DFT-r2SCAN run on ScZrW4 (space group F-43m) (remark: without LO-TO splitting) finished: highest zone-center phonon = 251 cm-1
DFT-r2SCAN run on indium orthoniobate (space group Pnc2), under biaxial strain of -2.4% in the (001) plane (remark: without LO-TO splitting) finished: highest zone-center phonon = 856 cm-1 [experimental value: unstrained InNbO4 (P2/c): highest zone-centre phonon = 817 cm⁻¹ (powder, Raman spectroscopy)]
PET-MAD-S 1.6 (machine-learned potential) run on ordered Al0.5Ga0.5TaO4 (space group Cm) (remark: without LO-TO splitting) finished: highest zone-center phonon = 936 cm-1
DFT-PBEsol run on MoIr5Al4 (space group P4/mmm) (remark: without LO-TO splitting) finished: highest zone-center phonon = 450 cm-1